At the HSE06 hybrid DFT level, Ta4Ti (space group R-3m) (-3.6% biaxial strain in the (0001) plane) shows a density of states within about 0.2 eV of the Fermi level of 1.193 states/eV per atom, an energy relative to the unstrained cell of 54.08 meV/atom and a mean in-plane stress, positive in tension of -12.87 GPa.

According to HSE06 hybrid DFT, GaIr2Zr (space group I4/mmm) (on the lattice of TiIr2Ga) has a lowest optical phonon at the zone centre (negative if imaginary) of 156.8 cm⁻¹.

According to r2SCAN meta-GGA, Hf3MgN (space group Pm-3m) (remark: without LO-TO splitting) has a highest zone-center phonon frequency of 528 cm-1.

According to PBEsol+D3(BJ)+SOC, wurtzite MgSe (-1.5% biaxial strain in the (10-10) plane) (remark: without LO-TO splitting) has a highest zone-center phonon frequency of 303 cm-1.

At the BEEF-vdW level, hexagonal MoTe2 (-3% biaxial strain in the (0001) plane) shows a volume of 25.7 Å³/atom. When unstrained MoTe2 (P63/mmc) is measured, the volume is 24.96 Å³/atom (diffraction).

According to PET-OMAD-S+D3(BJ) (machine-learned potential), MgCaSe2 (space group P4/mmm) (-1.5% biaxial strain in the (100) plane, other dimensions held) has an energy relative to the unstrained cell of 4.853 meV/atom and a mean in-plane stress, positive in tension of -2.444 GPa.

At the r2SCAN meta-GGA level, Ag2As (space group P4/nmm) shows a density of 8.581 g/cm³, a mean distance to the nearest neighbour of 2.690 Å, a lattice constant a of 4.117 Å, a lattice constant c of 6.638 Å and a mean distance from the Ag site to its first shell of neighbours of 2.892 Å.

According to HSE06 hybrid DFT, Na2BaPtO4 (space group I-4m2) has an elastic constant C44 of 21.16 GPa, a Poisson's ratio (Hill average) of 0.291, a longitudinal speed of sound in a polycrystal of 4.274 km/s, a transverse speed of sound in a polycrystal of 2.321 km/s and an elastic Debye temperature of 310.4 K.